Calculated properties

LDA+U gives rhombohedral Cu₂CdMgO₄ (R3m, rhombohedral) a total magnetic moment per atom of 0.2 Bohr magnetons per atom. r2SCAN+SOC predicts that Heusler AlCo₂Ta (under biaxial strain of -2.25% in the (001) plane, other dimensions fixed) has a total magnetic moment per atom of 0.5 Bohr magnetons per atom. Measurements on unstrained AlCo2Ta (Fm-3m) find a saturation moment per atom of 0.375 μB. DFT-HSE06 gives cubic IrMn₃ (Pm-3m, cubic) a total magnetic moment per atom of 3.3 Bohr magnetons per atom. r2SCAN+D3(BJ)-ATM predicts that hexagonal Zr₂V (P6/mmm, hexagonal) has a total magnetic moment per atom of 0.5 Bohr magnetons per atom.